Calculated properties

Calculations on monoclinic ordered Hf₀.₅Zr₁.₅CN (Cm, no. 8) with PET-OMat-S (machine-learned potential) yield a ΔEf of -1.43 eV per atom. With DFT-LDA, we obtain for the (11-20) surface of SrGaAl (P-6m2) (8.7 Å film) a WF of 3.29 eV. Calculations on Vac_Mg⁰ in rhombohedral ordered Mg₀.₅Zn₀.₅O (R3̄m, no. 166) (under +2.4% of biaxial strain in the (0001) plane ({111} on the underlying cubic axes), 28-atom cell) with PBE0 yield a calculated energy separation between the highest filled and lowest empty states of 0.000 eV, a M_tot per cell of 2 μB and a maximum spin magnetic moment on a single atom of 0.198 μB. In experiments on SnSSe (alloy, P-3m1), the band gap is 1.59 eV (nanostructure, diffuse reflectance). Calculations on a two-dimensional structure of monoclinic SnSSe (C2/m, no. 12) (2 layers) with LDA (VWN) yield a calculated bandgap energy of 0.72 eV. With GGA-PBE, we obtain for the (100) surface plane of orthorhombic ordered Cd₀.₅Hg₀.₅S (Pca2₁, no. 29) (3.6 Å film) an E_vac − E_CBM of 4.12 eV. Calculations on Vac_W⁰ (next to 8 Al and 2 Pt) in tetragonal Al₈CuPtW₂ (P4/mmm, no. 123) (24-atom cell, from the pure elements) with MACE-MPA-0 (machine-learned potential) yield a formation energy E_f of 0.85 eV. With GGA-PBEsol, we obtain for the (112̄0) surface plane of rhombohedral ordered Ge₀.₇₅Si₀.₂₅ (R3m, no. 160) (8.0 Å film, hydrogen-capped) an IP of 4.43 eV. Calculations on cadmium dolomite (Mg₀.₅Cd₀.₅CO₃) with HSE06@PBE yield a calculated largest spacing between adjacent energy levels near the Fermi level of 5.343 eV and a calculated energy separation between the highest filled and lowest empty states of 5.343 eV.